Simulation summary

HSE06 predicts that O9 Ru2 Sr4 (space group P321, #150) has an electronic permittivity of 4.22, a refractive index of 2.05, a birefringence of 0.038, a reflectance below the gap of 0.119 and an electronic polarisability of 27.0 Å³ per formula unit.
HSE06 predicts that Bi1 Ca1 Co1 O5 (space group P2₁/c, #14) has an electronic permittivity of 4.22, a refractive index of 2.05, a birefringence of 0.425, a reflectance below the gap of 0.119 and an electronic polarisability of 15.0 Å³ per formula unit.
HSE06 gives O8 Pb3 V2 (space group P2₁/c, #14) an electronic permittivity of 4.72, a refractive index of 2.17, a birefringence of 0.099, a reflectance below the gap of 0.137 and an electronic polarisability of 26.7 Å³ per formula unit.
HSE06 predicts that Gd2V2O7 (space group Fd-3m) has an electronic permittivity of 5.63, a refractive index of 2.37, a birefringence of 0.000, a reflectance below the gap of 0.166 and an electronic polarisability of 18.6 Å³ per formula unit.
r²SCAN and HSE06 gives Mg1 O20 Ru4 Sr10 (space group I4/m, #87) an electronic permittivity of 15.7, an ionic permittivity of 16.0, a refractive index of 3.96, a birefringence of 2.504, a reflectance below the gap of 0.356 and an electronic polarisability of 95.0 Å³ per formula unit.
r2SCAN predicts that Ca1 Hf1 S6 Sc2 (space group R3, #146) has an electronic permittivity of 6.80, an ionic permittivity of 12.9, a refractive index of 2.61, a birefringence of 0.021, a reflectance below the gap of 0.199 and an electronic polarisability of 35.0 Å³ per formula unit.
In the lab, Ta2O5 (phase not stated) shows an electronic permittivity of 4.8 and a refractive index of 2.24 (single crystal, at 514.5 nm). HSE06 predicts that Ta2O5 (space group C2) has an electronic permittivity of 5.06, a refractive index of 2.25, a birefringence of 0.312, a reflectance below the gap of 0.148 and an electronic polarisability of 10.8 Å³ per formula unit.
HSE06 predicts that As1 Fe1 O6 Sr2 (space group Fm3̄m, #225) has an electronic permittivity of 4.53, a refractive index of 2.13, a birefringence of 0.000, a reflectance below the gap of 0.130 and an electronic polarisability of 14.7 Å³ per formula unit.
HSE06 predicts that F6 Sn1 V1 Zn1 (space group P3̄1c, #163) has an electronic permittivity of 2.70, a refractive index of 1.64, a birefringence of 0.008, a reflectance below the gap of 0.059 and an electronic polarisability of 11.2 Å³ per formula unit.
HSE06 predicts that F1 O2 Ta1 (space group Imma, #74) has an electronic permittivity of 3.63, a refractive index of 1.91, a birefringence of 0.312, a reflectance below the gap of 0.097 and an electronic polarisability of 6.77 Å³ per formula unit.
HSE06 gives B5 Co1 O10 Y1 (space group P2₁/c, #14) an electronic permittivity of 3.13, a refractive index of 1.77, a birefringence of 0.043, a reflectance below the gap of 0.077 and an electronic polarisability of 15.0 Å³ per formula unit.
HSE06 gives Cu2 Hf1 S3 (space group P2₁/m, #11) an electronic permittivity of 7.37, a refractive index of 2.71, a birefringence of 0.238, a reflectance below the gap of 0.213 and an electronic polarisability of 18.5 Å³ per formula unit.
HSE06 gives Cl1 Mn1 S2 Sb1 (space group Pnma, #62) an electronic permittivity of 7.10, a refractive index of 2.67, a birefringence of 0.462, a reflectance below the gap of 0.206 and an electronic polarisability of 17.4 Å³ per formula unit.
r2SCAN predicts that B2 Ca1 O6 Zr1 (space group R3̄, #148) has an electronic permittivity of 3.29, an ionic permittivity of 8.17, a refractive index of 1.81, a birefringence of 0.135, a reflectance below the gap of 0.084 and an electronic polarisability of 11.7 Å³ per formula unit.
HSE06 gives Ba2 F7 In1 (space group P2₁/c, #14) an electronic permittivity of 2.32, a refractive index of 1.52, a birefringence of 0.009, a reflectance below the gap of 0.043 and an electronic polarisability of 11.7 Å³ per formula unit.
Measurements on SnSe (Pnma) find an electronic permittivity of 18 (single crystal, along b, 295 K, far-infrared reflectance) and a refractive index of 3.8 (at 589 nm). HSE06 predicts that β-SnSe has an electronic permittivity of 20.3, a refractive index of 4.51, a birefringence of 1.324, a reflectance below the gap of 0.406 and an electronic polarisability of 10.9 Å³ per formula unit.